First-principles data

* V6CoSe2 (No. 189): MACE-MPA-0 (machine-learned potential) Hill shear modulus 53.71 GPa, VRH-averaged elastic modulus E 144.3 GPa, elastic stiffness constant C11 219.4 GPa, elastic stiffness constant C12 135.6 GPa, elastic stiffness constant C13 117.9 GPa, elastic stiffness constant C33 204.3 GPa
* Ti2Rh2Co3Ni (No. 69), +1.2% [001] uniaxial strain: r²SCAN (remark: without LO-TO splitting) highest phonon wavenumber at q = 0 (without LO–TO splitting) 288 1/cm
* Ti3Mo2 (No. 166), (0001)-plane biaxial strain: -1%: r²SCAN cell length a 4.449 Å, cell parameter along the c axis 14.01 Å, ρ_calc 6.958 g/cm3, mean nearest-neighbor separation 2.636 Å, distance from titanium to the closest atom in its first coordination shell 2.649 Å, first-shell Ti bond distance (max.) 3.199 Å
* Hf4IrAu (No. 123): GGA-PBEsol density of states within about 0.2 eV of the Fermi energy 0.504 states/eV per atom, Hill shear modulus 60.08 GPa, VRH-averaged elastic modulus E 160.1 GPa, elastic stiffness constant C11 217.7 GPa, elastic stiffness constant C12 134.6 GPa, elastic stiffness constant C13 134.2 GPa
* MgTi2Sn (P4/mmm): PBEsol+DMFT max. long-lived d moment (PM state) 0.506 Bohr magnetons, instantaneous d-shell moment (maximum over sites) 1.766 Bohr magnetons, ratio of the quasiparticle effective mass to the band mass 1.506
* Ba4BiTaO8 (No. 65): BEEF-vdW (remark: doubtful) directionally averaged hole effective mass (harmonic mean) 0.754 m_0
* V2CAs2 (No. 12): r²SCAN+D3(BJ) density of states within about 0.4 eV of the Fermi energy 0.592 states/eV per atom
* RbCl2 (I4/mmm): r²SCAN+D4 volume per atom 34 Å³/atom
* CsTaO3 (Pm-3m): LMBJ calculated direct gap E_g,dir 3.088 eV
* Ta2NbV3Mn6 (No. 65), (010)-plane biaxial strain: +2%: r²SCAN lowest ω_opt(Γ) (< 0 if imaginary) 115.1 1/cm
* BaAgGe3 (Fmm2): r²SCAN cell parameter along the c axis 10.55 Å, ρ_calc 6.676 g/cm3, mean nearest-neighbor separation 2.823 Å, mean Ag–neighbor distance (5 nearest neighbors) 2.654 Å
* ordered In0.8Ga0.2P0.2As0.8 (No. 44), -2.4% [010] uniaxial strain: GGA-PBEsol volume per atom 26 Å³/atom
* Li3TaSe2Te2 (Cmm2), +0.75% uniaxial strain along [010]: r²SCAN cell length a 8.754 Å, unit-cell parameter b 9.529 Å, cell parameter along the c axis 6.445 Å, ρ_calc 3.799 g/cm3, mean nearest-neighbor separation 2.530 Å, distance from lithium to the closest atom in its first coordination shell 2.595 Å
* ordered Mg0.2Zn0.8Se (No. 119), -4.5% biaxial (001) strain at constant perpendicular cell length: HSE calculated direct gap E_g,dir 2.965 eV
* Cs2AgAuTe2 (No. 187): optB88-vdW volume per atom 38 Å³/atom
* Pt5Ag (P4/mmm): HSE12 calculated bandgap energy 0.0 eV
* ordered PbSnSe0.5Te1.5 (No. 160), (0001)-plane biaxial strain: -0.5%: rev-vdW-DF2 energy difference ΔE with respect to the unstrained lattice 0.351 meV atom⁻¹, avg. in-plane stress (+ = tension) -0.336 GPa
* Pt7Ni (No. 225), (001)-plane biaxial strain: +2%: GGA-PBEsol density of states within about 0.2 eV of the Fermi energy 1.693 states/eV per atom, degree of spin polarisation around E_F -25.16 %, maximum site-projected spin moment 0.909 Bohr magnetons, energy difference ΔE with respect to the unstrained lattice 9.531 meV atom⁻¹, avg. in-plane stress (+ = tension) 4.902 GPa
* LiFe2IO6 (No. 146): HSE06+BSE binding energy E_b of the lowest-energy direct exciton 0.536 eV, optical gap (lowest bright exciton) 2.627 eV, n_BSE(589 nm) 2.810
* CN6O (No. 62), at p = 4 GPa: HSE06+D3(BJ) calculated bandgap energy 4.8 eV
* BaS3 (No. 113): GGA-PBEsol volume per atom 24 Å³/atom; vs observed: BaS3 (P21212): volume 24.16 Å³/atom (diffraction)
* SrMgTaPt2 (No. 119): HSE volume per atom 22 Å³/atom
* Y6PdPtAg4 (I4/mmm): r²SCAN calculated bandgap energy 0.0 eV
* YPtSb (F-43m), -2.25% uniaxial strain along [111]: LDA (VWN) (remark: doubtful: the gap is so narrow that the bands may be crossed or inverted) calculated direct gap E_g,dir 0.132 eV; vs observed: unstrained YPtSb (F-43m): band gap 0.16 eV (high-temperature resistivity)
* ordered AgIn0.5Al0.5O2 (No. 164): GGA-PBEsol Hill shear modulus 39.76 GPa, VRH-averaged elastic modulus E 109.1 GPa, elastic stiffness constant C11 202.4 GPa, elastic stiffness constant C12 85.49 GPa, elastic stiffness constant C13 88.81 GPa
* ordered In0.2Al0.8As0.4P0.6 (No. 160): r²SCAN formation enthalpy -0.6 eV atom⁻¹
* In2PbGeI4Br2 (No. 8): GGA-PBEsol volume per atom 37 Å³/atom
* Ga3Al3P4Sb2 (No. 25): AM05 calculated bandgap energy 0.8 eV
* zinc-blende CdTe (F-43m), +1.6% uniaxial strain along [110], other dimensions held: HSE calculated direct gap E_g,dir 1.417 eV, energy difference ΔE with respect to the unstrained lattice 1.747 meV atom⁻¹, tension-positive uniaxial stress 0.981 GPa; vs observed: unstrained CdTe (F-43m): band gap 1.47 eV (300 K)
* ScGa2 (P6/mmm): GGA-PBEsol (remark: doubtful) mean nearest-neighbor separation 2.647 Å, average nearest-neighbor distance at the 3-coordinate Ga site 2.490 Å
* TiHf (P4/mmm): r²SCAN formation enthalpy 0.2 eV atom⁻¹
* L10 VIr (No. 123): HSEsol volume per atom 13 Å³/atom; vs observed: volume 14.00 Å³/atom (diffraction)